Simulation summary

Q: What does DFT (r2SCAN) give for CaRh2Zn2B (No. 123)?
A: The mass density is 6.806 g/cm3, the nearest-neighbor distance averaged over all atoms is 2.322 Å, the lattice parameter along the a axis is 4.112 Å, the c lattice constant is 5.592 Å and the average Rh-site bond length (2 nearest neighbors) is 2.056 Å.

Q: What does DFT (r2SCAN) give for YPd6Zn (P4/mmm)?
A: The electrical resistivity at 300 K is 26.9 μΩ-cm.

Q: What does DFT (r2SCAN) give for TiAgZnSn (No. 99)?
A: The E_form is -0.06 eV per atom.

Q: What does PET-OMat-S (machine-learned potential) give for Ti3Co2PtGe3 (No. 155)?
A: The atomic volume is 14.4 Å3/atom.

Task: estimate the WC result for CuSnBi (P63mc).
Answer: DOS near EF (about ±0.2 eV) 0.407 states/eV per atom

Q: What does hybrid DFT (HSE06) give for Ta2MoAsP2 (No. 38)?
A: The DOS near EF (about ±0.2 eV) is 0.382 states/eV per atom.

Q: What does DFT (PBEsol) give for Fr2CuCl5 (No. 123)?
A: The aggregate shear-wave velocity VS is 1.237 km s⁻¹ and the elastic-constant Debye temperature TD is 128.2 K.

Q: What does SOGGA give for chalcopyrite CuInS2 (I-42d) (+2% biaxial strain in the (001) plane) (remark: without LO-TO splitting)?
A: The highest-frequency Γ mode without LO–TO splitting is 315 cm⁻¹.
As measured, unstrained CuInS2 (I-42d) has a highest zone-centre phonon of 328 cm⁻¹ (infrared spectroscopy).